[mTASK] MnSnCl6 in P312 (remark: not the ground state): largest spin moment on one atom = 4.653 μB
[optB88-vdW] TiVAl in I4mm, lattice fixed to that of CoVAl: net moment = 0.1 μB/atom
[PBEsol] Ce2ZrO6 in P-3m1: energy of formation = -3.5 eV/atom
[LDA] CoIn8 in P-62m: density of states within about 0.2 eV of the Fermi level = 0.441 states/eV per atom
[r2SCAN+rVV10] Ta3PdAu2Zn6 in Cmmm: density of states within about 0.4 eV of the Fermi level = 0.364 states/eV per atom
[PBEsol] CuCd2GaS4 in I-42m, -0.5% uniaxial strain along [001]: hole mass (harmonic mean over directions) = 0.391 m_e, energy relative to the unstrained cell = 0.084 meV/atom, uniaxial stress, positive in tension = -0.216 GPa
[PBEsol] CoNiSi2 in P2_1, (010)-plane biaxial strain: +1.2%: energy relative to the unstrained cell = 3.289 meV/atom, mean in-plane stress, positive in tension = 4.213 GPa
[HSE06] FrNa2Ag3Sb2 in R-3m: volume = 32 Å³/atom
[LDA] 4H-germanium carbide in P6_3mc, -3% [0001] uniaxial strain: hole mass (harmonic mean over directions) = 0.398 m_e
[HSE06+D3(BJ)] C14H4S12 in P-1: theoretical band gap = 2.0 eV
[PET-OMat-S (machine-learned potential)] Co2Pd2Ni in I4mm: volume = 13 Å³/atom
[PBEsol] Li8Sn in I4/mmm: density = 1.689 g/cm³, mean distance to the nearest neighbour = 2.763 Å, lattice constant a = 8.641 Å, lattice constant c = 4.589 Å, mean distance from the Sn site to its 12 nearest neighbours = 2.928 Å
[PET-OMAD-S (machine-learned potential)] La4Ni6Au2SiGe7 in I-42m, (001)-plane biaxial strain: -1%: volume = 17 Å³/atom
[r2SCAN] InGaO3 in P61, -3% uniaxial strain along [0001]: volume = 16 Å³/atom; vs experiment: unstrained InGaO3 (P63/mmc): volume = 11.42 Å³/atom (diffraction)
[HSE06] Ni5Sn2 in P4/mmm: theoretical band gap = 0.0 eV
[r2SCAN] La2SiO5 in C2/c, +3% biaxial strain in the (001) plane, other dimensions held (remark: doubtful): hole mass (harmonic mean over directions) = 2.565 m_e
[PBEsol] In2Ga2AlSb5 in C2221, +0.5% biaxial strain in the (001) plane: volume = 31 Å³/atom
[PBEsol] Ta2NbW2V4 in C2/m, lattice fixed to that of Ta2NbW2Mo4: theoretical band gap = 0.0 eV
[PBEsol] U2Cr3Si in P6_3/mmc: energy of formation = -0.1 eV/atom
[mBEEF] TaGe in Cmmm: density of states within about 0.4 eV of the Fermi level = 0.768 states/eV per atom
[r2SCAN] MnFe4Co2Pd in P4_2/mmc: energy of formation = 0.0 eV/atom
[PBEsol] LiGaSe2 in I-42d: theoretical smallest direct gap = 2.085 eV; vs experiment: band gap = 3.3 eV (powder, diffuse reflectance)
[r2SCAN-L] Zr3Ni4Ge2Si2 in Immm, +3% biaxial strain in the (010) plane, other dimensions held: density of states within about 0.4 eV of the Fermi level = 0.439 states/eV per atom
[HSE06] Mg2SnZnO4 in P2/m: energy of formation = -1.8 eV/atom